With DFT-LDA, we obtain for Si3Ge5 in P-43m (-0.5% biaxial strain in the (001) plane) a volume of 21 Å³ per atom.

With r2SCAN+D4, we obtain for CuAu-ordered Ga0.5Al0.5As (+3% uniaxial strain along [100]) a volume of 23 Å³ per atom.

With GGA-PBE, we obtain for ordered Hf0.25Zr0.75O2 in R-3m (at 7.5 GPa) a volume of 11 Å³ per atom.

Calculations on K2NF in P-6m2 (at 5 GPa) with GGA-PBEsol yield a volume of 17 Å³ per atom.

With GGA-PBEsol, we obtain for BaPbZr2O6 in Amm2 an a of 8.317 Å, a unit-cell edge length b of 5.881 Å, a unit-cell edge length c of 5.952 Å, a density ρ of 7.106 g/cm^3 and a mean nearest-neighbor separation of 2.161 Å.

Calculations on Sr2TiMnO6 in P4/mmm with GGA-PBEsol (remark: not the ground state) yield a net magnetic moment μ of 0.3 μ_B/atom.

Calculations on SmSbTe in P4/nmm with MACE-MPA-0 (machine-learned potential) yield a volume of 30 Å³ per atom.

Calculations on TaMo3S8 in P-6m2 (+1.5% uniaxial strain along [0001]) with GFN1-xTB (tight binding) (remark: doubtful: it relaxed to a cell whose proportions differ from the given one's by over 8%) yield a DOS within ~0.4 eV of EF of 0.213 states/eV per atom, a strain-induced change in total energy of 0.946 meV atom⁻¹ and a uniaxial tensile stress (negative in compression) of 1.110 GPa.

With GGA-PBEsol, we obtain for Pb4C3Ge in Amm2 (+2% uniaxial strain along [001]) a DOS within ~0.2 eV of EF of 0.196 states/eV per atom, a strain-induced change in total energy of 1.869 meV atom⁻¹ and a uniaxial tensile stress (negative in compression) of 1.424 GPa.

Calculations on ordered In0.5Ga0.5Se in P63mc (-0.5% biaxial strain in the (0001) plane) with PET-OMat-S+D3(BJ) (machine-learned potential) yield a lowest zone-center optical phonon frequency (negative if imaginary) of 18.08 cm^-1.

Calculations on calcite-type strontium carbonate (+1.5% uniaxial strain along [1-100]) with GGA-PBEsol yield an average electron effective mass of 0.71 m₀.

With GGA-PBE, we obtain for Sn2Pb5Si in P3m1 a DOS within ~0.2 eV of EF of 0.283 states/eV per atom.

With HSE06@PBE, we obtain for ordered Cs0.75Rb0.25Cl0.25I0.75 in R-3m (+2% biaxial strain in the (10-10) plane, other dimensions held) a calculated lowest direct band-gap energy E_dir of 4.630 eV.

Calculations on an ultrathin sheet of ordered W0.5Mo0.5O2 with GGA-PBEsol yield an average electron effective mass of 0.41 m₀.

Calculations on In2Pd3Ge in R-3m with GGA-PBE yield a volume of 18 Å³ per atom.

Calculations on ordered Ta0.25Nb0.75N in C2/m (at 2.5 GPa) with GGA-PBEsol yield a calculated VBM–CBM gap of 0.0 eV.

With MACE-MPA-0+D3(BJ) (machine-learned potential), we obtain for Sr4Sb2O in I4/mmm (on the lattice of Ba4Sb2O) a lowest zone-center optical phonon frequency (negative if imaginary) of -34.76 cm^-1.

Calculations on SnPtS4 in C2/m with PBE+D3(BJ) yield a volume of 21 Å³ per atom.

With r²SCAN, we obtain for BiFeO3 in P4mm (remark: not the ground state; doubtful: it includes the strain energy of another functional's geometry) an E_f of -1.5 eV per atom.

Calculations on YScAl2N4 in C2/m with GW (G₀W₀@PBEsol) yield a calculated VBM–CBM gap of 1.8 eV.

With r²SCAN, we obtain for HfMoCP in P3m1 a calculated VBM–CBM gap of 0.0 eV.

Calculations on Mg3Y2As4 in P-43m (+0.75% biaxial strain in the (001) plane) with GGA-PBE yield a directionally averaged hole effective mass (harmonic mean) of 0.486 m₀, a strain-induced change in total energy of 0.811 meV atom⁻¹ and an average in-plane stress (σxx + σyy)/2 (tensile > 0) of 0.601 GPa.

Calculations on Ag3Sn in P-6m2 (at 5 GPa) with PBE+D3 yield a DOS within ~0.2 eV of EF of 0.260 states/eV per atom and a mean magnitude of the group velocity on the Fermi surface of 12.81 10⁵ m/s.

With optB86b-vdW, we obtain for InCu7O4 in C2/m (+3.6% biaxial strain in the (001) plane, other dimensions held) a calculated VBM–CBM gap of 0.8 eV.

With r²SCAN, we obtain for Al2BP3 in C2221 (C2 order) (remark: doubtful: it includes the strain energy of another functional's geometry) an energy relative to the I-4m2 ordering of -75.47 meV atom⁻¹.

Calculations on TiCrC2 in R-3m (+3% uniaxial strain along [11-20]) with GGA-PBE (remark: doubtful) yield a unit-cell edge length c of 14.47 Å, a density ρ of 5.504 g/cm^3, a mean nearest-neighbor separation of 2.065 Å, a shortest center-to-vertex distance in the Cr coordination polyhedron of 2.045 Å, a longest center-to-vertex distance in the Cr coordination polyhedron of 2.085 Å and an average lateral strain of -0.681 %.

With RPBE, we obtain for BaZn2P2 in I4/mmm (remark: doubtful: it includes the strain energy of another functional's geometry) an E_f of -0.6 eV per atom.

With DFT-LDA, we obtain for cubic scandium mononitride (+2.4% biaxial strain in the (001) plane, other dimensions held) a DOS within ~0.2 eV of EF of 0.027 states/eV per atom.

With HSE06@PBE, we obtain for Ga2AlN3 in Cm a calculated lowest direct band-gap energy E_dir of 3.899 eV. In experiments on Ga2AlN3 (alloy, P63mc), the band gap is 4.09 eV (film, photoluminescence peak).

With GGA-PBEsol, we obtain for KMnF3 (potassium manganese trifluoride) in P4/mmm (on the lattice of KFeF3) (remark: doubtful) a max. atomic spin moment ms of 4.042 Bohr magnetons. Experimentally, KMnF3 (Pnma) has an ordered moment of 4.8 μB (for Mn, give or take 0.2, at 10 K, by neutron diffraction, on a powder).

With PBE+D3(BJ), we obtain for WVS3Se in P3m1 (+0.8% biaxial strain in the (0001) plane) a lattice strain Δd/d0 of the (0001) planes of -0.283 %.

With GGA-PBE, we obtain for SnGe2N4 in Imma (-2% biaxial strain in the (001) plane) an average electron effective mass of 0.18 m₀.